Computed values

1. AlIrSc (P-62m): PET-OMat-S (machine-learned potential) (remark: doubtful: it relaxed to a cell whose proportions differ from the given one's by over 8%) c44 46.19 GPa, Poisson's ratio from the Hill-averaged bulk and shear moduli 0.413, polycrystalline longitudinal sound velocity 4.445 km s⁻¹, shear sound speed (polycrystalline) 1.708 km s⁻¹, θD from the mean sound velocity 223.0 K
2. NbPd4Au3 (I4/mmm): PET-OMat-S (machine-learned potential) isotropic shear modulus μ (Hill approximation) 51.80 GPa, E_Hill 139.9 GPa, frequency of the highest optical mode at Γ in the computed cell 193.8 1/cm, Poisson's ratio from the Hill-averaged bulk and shear moduli 0.351, polycrystalline longitudinal sound velocity 4.019 km s⁻¹, shear sound speed (polycrystalline) 1.928 km s⁻¹
3. IrAl (P213): rev-vdW-DF2 (remark: doubtful: it includes the strain energy of another functional's geometry) enthalpy of formation -0.73 eV atom⁻¹ [observed: IrAl (Pm-3m): formation enthalpy -185.5 kJ/mol (powder, direct synthesis calorimetry)]
4. monoclinic TaBiBa2O6, -0.75% [001] uniaxial strain: r2SCAN computed energy band gap 2.87 eV [observed: TaBiBa2O6 (R-3): band gap 3.2 eV (film, 40 nm, optical absorption)]
5. inverse Heusler GaFeMn2 (F-43m): PBEsol (remark: doubtful) density of states N(E) averaged over approximately EF ± 0.2 eV 0.968 states/eV per atom, average Fermi velocity 1.331 10⁵ m/s, electron spin polarization in an energy window around EF 88.74 %, maximum local spin moment 2.554 Bohr magnetons
6. SnCd3SSe3 (Cm): MACE-MPA-0 (machine-learned potential) compression modulus 55 GPa
7. Sr3Ag2Zn2As4 (P-3m1): PET-MAD-S 1.6 (machine-learned potential) average volume per atom 24.0 Å^3/atom
8. C6H2Al2Cl2O4 (P-1): LDA (remark: doubtful) directionally averaged hole effective mass (harmonic mean) 3.845 m_0
9. CuAsSe (Pbcn): PBEsol enthalpy of formation -0.10 eV atom⁻¹
10. lead metaantimonate (P-31m), +1.5% uniaxial deformation along [1-100], cell otherwise fixed: LDA average electron effective mass 0.42 m_0
11. CdLiKSe2 (C2/m): r2SCAN average volume per atom 28.1 Å^3/atom
12. Mn2C (P63/mmc), on the lattice of Mn2N: HSE06 computed energy band gap 0.00 eV
13. TiMoZrHfO8 (P222), +1.6% [010] uniaxial strain: PBEsol net magnetization 0.17 μB per atom
14. Co2UP2 (P4/nmm): PBEsol (remark: doubtful) cell parameter along the c axis 8.833 angstrom
15. spinel CdGa2O4 (Fd-3m), at 4 GPa: PBEsol directionally averaged hole effective mass (harmonic mean) 1.443 m_0
16. RhPd8 (I4/mmm): PET-OMAD-S (machine-learned potential) isotropic shear modulus μ (Hill approximation) 48.27 GPa, E_Hill 134.4 GPa, c11 291.7 GPa, c12 141.1 GPa, c13 192.4 GPa, c33 239.8 GPa
17. GaAl2Mn (P6_3/mmc), ↑↑↓↓ spin order: LDA (remark: doubtful: it includes the strain energy of another functional's geometry) energy relative to the ferromagnetically initialized state 11.13 meV per Mn atom
18. Ni2Rh3Ba (P6/mmm): PET-OMat-S (machine-learned potential) compression modulus 122 GPa
19. Mg4WTe3O16 (C2), -3% biaxial strain in the (001) plane: PBEsol computed energy band gap 2.22 eV
20. ordered Ge1.5Si1.5C (Pm), biaxially strained by +1% in the (001) plane: r2SCAN largest C–ligand distance in the first coordination shell 1.580 angstrom, ε⊥ (normal to the (001) plane) -0.699 %
21. Mo5TiGe2 (P-4m2): r2SCAN density of states N(E) averaged over approximately EF ± 0.2 eV 0.449 states/eV per atom
22. calcium hafnium sulfide (R-3): r2SCAN onset of the high-absorption region (α ≥ 10/μm) 2.918 eV, R(589 nm) 22.21 %, refractive index at 589 nm 2.783, imaginary part of the refractive index at 589 nm 0.000, refractive index at 193 nm 2.366, imaginary part of the refractive index at 193 nm 1.487
23. chi-Co3W: PBEsol+DMFT largest long-lived d-shell local moment in the paramagnetic state 0.206 Bohr magnetons, maximum equal-time d-shell moment 1.454 Bohr magnetons, quasiparticle mass enhancement 1/Z 1.487
24. CH4N2S (P4/nmm): rev-vdW-DF2 average volume per atom 11.1 Å^3/atom
25. AlGaRh2Zr2 (P-6m2): WC density of states N(E) averaged over approximately EF ± 0.2 eV 0.632 states/eV per atom
26. Ir4Ni3 (I4/mmm): MACE-MPA-0 (machine-learned potential) frequency of the lowest Γ-point optical mode (negative values denote imaginary frequencies) 61.05 1/cm
27. Sn2Ir (Fm-3m), +1.5% (110) biaxial strain, out-of-plane dimension fixed: LDA density of states N(E) averaged over approximately EF ± 0.2 eV 0.455 states/eV per atom, average Fermi velocity 7.284 10⁵ m/s, E_strain 9.111 meV per atom, mean in-plane stress (negative in compression) 4.341 GPa
28. chalcopyrite AgAlSe2 (I-42d): HSEsol average electron effective mass 0.15 m_0
29. NiErO2 (R-3m): PBEsol (remark: not the ground state; doubtful: the run may have ended in a false, metastable or unconverged electronic or spin state) net magnetization 0.51 μB per atom
30. MnSrTeO6 (P312): HSE06 unit cell dimension a 5.065 angstrom, cell parameter along the c axis 5.428 angstrom, ρ_calc 5.042 g/cm³, avg. NN distance rNN 1.970 angstrom
31. Al8Hg (I4/mmm): LDA (remark: doubtful) density of states N(E) averaged over approximately EF ± 0.2 eV 0.323 states/eV per atom
32. IrAsTe (Pca2_1): r2SCANh computed energy band gap 1.55 eV